DFT results

Calculations on Mg3IrO6 [R-3] with r2SCAN meta-GGA yield a bulk modulus B0 of 144 GPa.

With r2SCAN meta-GGA, we obtain for SrMg2Cu4 [I4/mcm] a bulk modulus B0 of 54 GPa.

With r2SCAN meta-GGA, we obtain for Rb2ZnO2 [P21/c] a bulk modulus B0 of 32 GPa.

Calculations on PdC4N2H6Br2 [P21/c] with r²SCAN+rVV10 yield a bulk modulus B0 of 12 GPa.

Calculations on niobium monoarsenide [P63/mmc] with r2SCAN meta-GGA yield a bulk modulus B0 of 166 GPa. In experiments on NbAs (tetragonal, I41md), the bulk modulus is 179.6 GPa (powder, 300 K, high-pressure XRD).

Calculations on MgAs2 [P21/c] with r²SCAN+rVV10 yield a bulk modulus B0 of 43 GPa.

Calculations on Sc4SnCBi [Cmcm] with r2SCAN meta-GGA yield a bulk modulus B0 of 80 GPa.

Calculations on VPd2Ag [P4/mmm] with r2SCAN meta-GGA yield a bulk modulus B0 of 145 GPa.

Calculations on ScTiRh2 [P4/mmm] with r2SCAN meta-GGA yield a bulk modulus B0 of 167 GPa.

With r2SCAN meta-GGA, we obtain for Ba2Au3Zn4Sn [P-4m2] a bulk modulus B0 of 62 GPa.

Calculations on HoPtSn [P-62m] with r2SCAN meta-GGA yield a bulk modulus B0 of 123 GPa.

With r2SCAN meta-GGA, we obtain for AgRuF7 [P21/c] a bulk modulus B0 of 17 GPa.

With r²SCAN+rVV10, we obtain for Y8GeTe3Se3 [R-3m] a bulk modulus B0 of 66 GPa.

Calculations on Sr2NbO3N [Cmcm] with r2SCAN meta-GGA yield a bulk modulus B0 of 133 GPa.

Calculations on ThCrB4 [Pbam] with r2SCAN meta-GGA yield a bulk modulus B0 of 214 GPa.

Calculations on TaWN [P4/nmm] with r2SCAN meta-GGA yield a bulk modulus B0 of 340 GPa.